{"formula": "orthorhombic ordered Hf0.25Zr0.5Ti0.25N", "sg": "No. 25", "xc": "PET-OMat-S (machine-learned potential)", "shear modulus (VRH average) [GPa]": 134.3, "E_Hill [GPa]": 337.4, "Poisson's ratio ν_H in the Hill approximation": 0.256, "v_L (polycrystal) [km/s]": 6.968, "aggregate shear-wave velocity V_S [km/s]": 3.990, "Debye temperature derived from elastic moduli [K]": 585.8}
{"formula": "KMgNiO6I", "sg": "P312", "case": "+1.2% biaxial strain in the (0001) plane", "xc": "DFT-PBEsol", "remark": "doubtful", "direction-averaged hole mass m_h (harmonic mean) [m0]": 3.775}
{"formula": "cubic ordered Mo3Al0.5In0.5", "sg": "No. 200", "xc": "SevenNet-l3i5 (machine-learned potential)", "v_L (polycrystal) [km/s]": 6.113, "aggregate shear-wave velocity V_S [km/s]": 2.751, "Debye temperature derived from elastic moduli [K]": 366.1}
{"formula": "tetra-auricupride (CuAu)", "xc": "PW91", "remark": "doubtful: it relaxed to a cell whose proportions differ from the given one's by over 8%", "DOS within ~0.2 eV of E_F [states/eV per atom]": 0.307, "mean Fermi speed [10⁵ m/s]": 10.14}
{"formula": "orthorhombic VTiSi4", "sg": "No. 38", "case": "(010) in-plane biaxial strain of +1.2%", "xc": "DFT-PBEsol", "lattice constant a [angstrom]": 3.595, "cell length b [angstrom]": 3.423, "lattice parameter c [angstrom]": 13.17, "density [g cm⁻³]": 4.327, "mean NN distance [angstrom]": 2.476, "min. Si–1NN distance [angstrom]": 2.398}
{"formula": "monoclinic RePtTe4", "sg": "No. 10", "xc": "rev-vdW-DF2", "mean atomic volume [Å3/atom]": 25.5}
{"formula": "orthorhombic Ga4NiTb", "sg": "No. 63", "xc": "DFT-PBE", "heat of formation [eV per atom]": -0.54}
{"formula": "SrBrI", "case": "two-dimensional (2D) nanosheet", "xc": "HSE06@PBE", "remark": "doubtful", "VBM depth below vacuum [eV]": 7.33}
{"formula": "trigonal Hg3SSeTe", "sg": "No. 156", "case": "same cell size and shape as Cd3SSeTe", "xc": "DFT-PBE", "remark": "doubtful: the k-mesh, or the interpolation on it, may be too coarse", "shear modulus (VRH average) [GPa]": 10.37, "E_Hill [GPa]": 28.98, "c11 [GPa]": 63.51, "c12 [GPa]": 41.75, "Poisson's ratio ν_H in the Hill approximation": 0.397, "v_L (polycrystal) [km/s]": 2.821}
{"formula": "hexagonal potassium antimonide (K3Sb)", "sg": "No. 194", "case": "(0001) in-plane biaxial strain of -1%", "xc": "DFT-PBE", "theoretical band gap [eV]": 0.47, "experiment": "unstrained K3Sb (α, P63/mmc): band gap 1.1 eV"}
{"formula": "monoclinic ordered HgS0.25Se0.25Te0.5", "sg": "No. 6", "case": "P = 1.5 GPa", "xc": "DFT (LDA)", "mean atomic volume [Å3/atom]": 28.9}
{"formula": "hexagonal silica (SiO2)", "sg": "No. 180", "case": "+1.5% axial strain along [1-100] at fixed cross-section", "xc": "HSE06@PBE", "theoretical minimum direct energy gap [eV]": 7.686, "experiment": "unstrained SiO2 (P42/mnm): optical gap 8.75 eV (single crystal, 290 K, optical absorption threshold)"}
{"formula": "Sr2TiMoO6", "sg": "I4/m", "case": "-4.5% uniaxial strain along [100], other dimensions held", "xc": "DFT-PBE", "mean NN distance [angstrom]": 2.094, "min. Sr–1NN distance [angstrom]": 2.643, "first-shell Sr bond distance (max.) [angstrom]": 2.919}
{"formula": "hexagonal MoTaN2", "sg": "No. 174", "case": "+2% strain applied along the [11-20] axis", "xc": "PET-OMat-S (machine-learned potential)", "strain energy E_s [meV/atom]": 4.264, "uniaxial normal stress (compression negative) [GPa]": 5.878}
{"formula": "WTi3O8", "sg": "C2/m", "case": "-1% biaxial strain in the (001) plane", "xc": "DFT-r2SCAN", "first-shell W bond distance (max.) [angstrom]": 1.971, "out-of-plane strain normal to (001) [%]": 1.341}
{"formula": "monoclinic GaSc2N3", "sg": "No. 8", "xc": "DFT-PBE", "direction-averaged hole mass m_h (harmonic mean) [m0]": 0.487}